{"formula": "rock salt burnt lime", "sg": "No. 225", "xc": "TM", "volume [Å³/atom]": 13.9, "experiment": "volume = 13.91 Å³/atom (diffraction)"}